When Si2As2O in Cmc21 is calculated with WC, the hole conductivity effective mass (directional harmonic mean) is 0.603 m_e.

When SnAg in #164 (fixed AgAl cell) is calculated with PET-OMAD-S (machine-learned potential) (remark: without LO-TO splitting), the highest-frequency Γ mode without LO–TO splitting is 264 cm⁻¹.

When In4P3N in #215 is calculated with SCAN (remark: doubtful), the density of states within about 0.4 eV of the Fermi energy is 0.036 states/eV per atom.

We ran CHGNet 0.3.0 (machine-learned potential) on AlTi2N in #194 (biaxially strained by -0.5% in the (0001) plane) and found that its volume is 13.2 Å³/atom.

When alpha-zirconium in #194 (4.5 GPa) is calculated with PET-OMAD-S (machine-learned potential), the Hill shear modulus is 27.07 GPa, the E_VRH is 74.62 GPa, the elastic stiffness constant C11 is 131.6 GPa, the elastic stiffness constant C12 is 84.13 GPa, the elastic stiffness constant C13 is 80.04 GPa and the elastic stiffness constant C33 is 176.0 GPa. When Zr (P63/mmc) at ambient pressure is measured, the C12 is 72.8 GPa (single crystal, ultrasonic) and the C33 is 166 GPa (experimental value quoted from Landolt-Börnstein). When Zr (hcp, P63/mmc) at ambient pressure is measured, the shear modulus is 35 GPa and the Young's modulus is 98 GPa. When Zr (hexagonal, P63/mmc) at ambient pressure is measured, the C11 is 143.5 GPa (single crystal, 298 K) and the C13 is 67 GPa (single crystal, 298 K).

We ran rSCAN on cubic zinc sulfide (5 GPa) and found that its hole conductivity effective mass (directional harmonic mean) is 0.399 m_e. In the lab, ZnS (zincblende, F-43m) at ambient pressure shows a hole mass of 0.59 m_e (300 K).

When YCdGe in P63/mmc is calculated with r2SCAN+D3(BJ)-ATM+SOC, the heat of formation is -0.54 eV per atom.

When antifluorite lithium telluride in #225 is calculated with PBEsol on HSE06 bands + spin-orbit coupling, the directionally averaged electron mobility at room temperature is 125.0 cm²/Vs, the electron mobility μe in the loading direction at room temperature is 125.0 cm²/Vs, the mean electron mobility transverse to the applied stress at room temperature is 125.0 cm²/Vs, the isotropically averaged hole mobility (T = 300 K) is 48.69 cm²/Vs, the longitudinal hole mobility μh (along the stress, T = 300 K) is 48.69 cm²/Vs and the 300 K mobility of holes averaged over directions perpendicular to the stress is 48.69 cm²/Vs.